DFT-PBE gives tetragonal YNi8 [No. 139] a formation energy per atom of -0.03 eV per atom.
DFT-r2SCAN gives trigonal magnesium metastannate [No. 163] a formation energy per atom of -2.22 eV per atom.
DFT-PBE gives Sc2RuSi2 [C2/m] a B0 of 122 GPa.
DFT-r2SCAN gives tetragonal Sr5TeS4 [No. 139] a density of 3.87 g/cc and a cohesive energy Ec of 4.63 eV per atom.
DFT-r2SCAN predicts that rhombohedral KBi(SeO4)2 [No. 148] has a density of 4.74 g/cc, a ΔE vs. competing phases of 27 meV atom⁻¹ and a cohesive energy Ec of 3.67 eV per atom.
r2SCAN+D4 gives monoclinic Hg2ScBr5 [No. 12] a V/N of 30.8 Å3/atom.
DFT-PBE gives Li2SrTiSe4 [Fddd] (no spin) a density of 3.80 g/cc and a cohesive energy Ec of 3.94 eV per atom.
DFT-r2SCAN gives LaAg2In [Fm-3m] a V/N of 23.3 Å3/atom. Measurements on it find a volume of 22.90 Å³/atom (diffraction).